Compound; Space group; Method; Volume [Å^3/atom]; lab value
Bi₂In₄S₉; P3̄c1; DFT (r2SCAN); 24; Bi2In4S9 (P21/m): volume 23.40 Å³/atom (diffraction)
Co₃Pt₅; Cmmm; DFT (r2SCAN); 14; -
MgCO₃·3H₂O; P2₁/c; r2SCAN+rVV10; 9; volume 8.95 Å³/atom (diffraction)
Mg₂InTaN₄; I4̄2m; DFT (r2SCAN); 14; -